DFT results

1. S4SnZr (I-4): MACE-MPA-0 (machine-learned potential) (remark: doubtful: it relaxed to a cell whose proportions differ from the given one's by over 8%) lowest zone-center optical phonon frequency (negative if imaginary) 51.81 cm⁻¹
2. zinc-blende CdS (F-43m), +2% uniaxial strain along [111]: Stillinger-Weber (force field) (remark: without LO-TO splitting) ω_max(Γ) 379 cm⁻¹; vs lab value: CdS (F-43m): highest zone-centre phonon = 246 cm⁻¹ (film, 4.1 nm, 100 K, in situ resonant Raman)
3. Nb (Im-3m): GGA-PBEsol density of electronic states g(E) within roughly 0.2 eV on either side of the Fermi level 1.468 states/eV per atom, average band velocity magnitude at EF 5.766 10⁵ m/s, shear modulus (VRH average) 30.57 GPa, aggregate Young's modulus Y (VRH) 86.86 GPa, c11 264.5 GPa, c12 142.4 GPa; vs lab value: shear modulus = 37 GPa, Young's modulus = 105 GPa (bcc), C11 = 246 GPa (single crystal, 298 K, adiabatic), C12 = 139 GPa (bcc, single crystal)
4. yttrium orthoniobate (I-4m2): r²SCAN (remark: doubtful) electron band mass 0.51 m0
5. Sn2CSi5 (Cmm2), -1.5% uniaxial strain along [010]: PBE0 (remark: doubtful: the k-points may have missed a band edge, or a crossing of bands) calculated electronic band gap 0.4 eV
6. AgCu7O4 (C2/m), +1.5% biaxial strain in the (001) plane: GGA-PBE elastic strain energy 0.569 meV per atom, ⟨σ∥⟩ (tension positive) 0.365 GPa
7. Cl6K2WZr (P-3m1): MACE-MPA-0 (machine-learned potential) (remark: doubtful: it relaxed to a cell whose proportions differ from the given one's by over 8%) formation energy -1.3 eV per atom
8. Ca2O6TaV (P21/m): PBE+U formation energy -3.3 eV per atom